Task: estimate the r2SCAN result for the (31-1) surface of Ca2Ge3O8 (C2/m).
Answer: ionization energy 6.8 eV

Q: What does HSE06 give for TmAgS2 (I4_1md, #109) (remark: 4f levels left out)?
A: The calculated least direct gap is 3.20 eV.

Q: What does the study of adsorption in HSE06+D4 (starting from r2SCAN's structures) give for the (100) surface of Mg2RhHfTaO8 (C2) (slab: large)?
A: The adsorption energy of OH by HSE06+D4 is 1.66 eV.

Task: estimate the HSEsol result for Mg5Cd3InSe9 (P1).
Answer: calculated band gap 0.9 eV

Task: estimate the r2SCAN result for Sc6Nb3C8 (P-1, #2).
Answer: volume 13 Å³ per atom

Task: estimate the HSE06 result for NaZn2AlO4 (Pmn2_1, #31).
Answer: formation energy -2.1 eV per atom

Task: estimate the r2SCAN result for Pt3Cu2 (P3m1).
Answer: bulk modulus 227 GPa

Task: estimate the a hybrid's calculation of manganese's light (HSE06 ΔSCF on r2SCAN+U's structure, scaled to measurement) result for CaY2S4 (Fd-3m, #227).
Answer: energy of Mn²⁺'s emission 2.37 eV